Computed values

Task: estimate the MACE-MPA-0 (machine-learned potential) result for hexagonal Li₇Mg (space group #187).
Answer: GH 4.79 GPa, VRH Young's modulus 13.10 GPa, stiffness matrix element C11 20.43 GPa, stiffness matrix element C12 18.00 GPa, stiffness matrix element C13 6.48 GPa and stiffness matrix element C33 48.84 GPa

Q: What does MEAM (force field) give for B2 nickel monoaluminide (+1% biaxial strain in the (001) plane) (remark: without LO-TO splitting)?
A: The highest optical phonon frequency at Γ is 306 cm⁻¹.

Task: estimate the GFN1-xTB (tight binding) result for orthorhombic AlB₅As₆ (space group #38).
Answer: cell volume per atom 17.4 Å³/atom

Task: estimate the PBE result for antifluorite dimagnesium plumbide.
Answer: cell volume per atom 27.6 Å³/atom
In experiments on Mg2Pb (Fm-3m), the volume is 26.62 Å³/atom (diffraction).

Q: What does PBE give for tetragonal Sr₂TiSnO₆ (space group #83)?
A: The formation energy from the elements is -2.67 eV per atom.

Q: What does rev-vdW-DF2 give for rhombohedral Mg₂PCl (space group #160)?
A: The formation energy from the elements is -0.91 eV per atom.

Q: What does LDA give for monoclinic YScTa₂O₈ (space group #5) (+6.75% shear strain between [100] and [010]) (remark: doubtful)?
A: The directionally averaged hole effective mass (harmonic mean) is 2.224 m_e.

Q: What does revPBE give for W3Pt (space group P2/m)?
A: The mean density of states in a window of roughly ±0.2 eV centred on EF is 0.759 states/eV per atom.

Task: estimate the PBEsol+SOC result for tetragonal Li₄SrSe₂Cl₂ (space group #123).
Answer: calculated smallest valence-to-conduction band gap at the same k-point 2.838 eV

Q: What does PET-OMat-S (machine-learned potential) give for TaWCo (space group P3m1) (remark: without LO-TO splitting)?
A: The highest optical phonon frequency at Γ is 213 cm⁻¹.

Q: What does PET-OMat-S (machine-learned potential) give for rhombohedral Ru₄Ge₃Si (space group #146)?
A: The GH is 74.19 GPa, the VRH Young's modulus is 194.6 GPa, the stiffness matrix element C11 is 289.6 GPa, the stiffness matrix element C12 is 122.7 GPa, the stiffness matrix element C13 is 102.1 GPa and the stiffness matrix element C33 is 316.6 GPa.

Q: What does MACE-MPA-0 (machine-learned potential) give for tetragonal HfSnS₄ (space group #115) (at 3 GPa)?
A: The cell volume per atom is 20.9 Å³/atom.

Task: estimate the HSE06@PBE result for trigonal Hf₃Zr₂Se₁₀ (space group #164) (+1% biaxial strain in the (0001) plane, other dimensions held).
Answer: calculated smallest valence-to-conduction band gap at the same k-point 1.982 eV

Task: estimate the PET-OMat-S+D3(BJ) (machine-learned potential) result for tetragonal lead(II) titanate (space group #99) (+1.6% uniaxial strain along [110]).
Answer: cell volume per atom 12.8 Å³/atom
In the lab, unstrained PbTiO3 (P4mm) shows a volume of 12.62 Å³/atom (298 K, diffraction).

Q: What does PBEsol give for trigonal In₂AuSn (space group #156) (remark: doubtful)?
A: The ⟨vF⟩ is 8.809 10⁵ m/s.

Task: estimate the PBE result for orthorhombic Y₃In₅N₈ (space group #35) (-1.2% biaxial strain in the (001) plane) (remark: doubtful).
Answer: directionally averaged hole effective mass (harmonic mean) 0.602 m_e